Crystal; Space group; experiment; Method; Remark; Result
CoNd2O4; Fmmm; -; r2SCAN meta-GGA; not the ground state; maximum site-projected spin moment 2.911 Bohr magnetons
monoclinic hafnium oxide; -; volume 11.53 Å³/atom (diffraction); DFT-LDA; -; volume 11.0 Å^3/atom
GeO8Si2Zr; C2; -; r2SCAN meta-GGA; -; theoretical band gap 5.27 eV
NRuZr; Pmn2_1; -; DFT (PBE); -; volume 13.5 Å^3/atom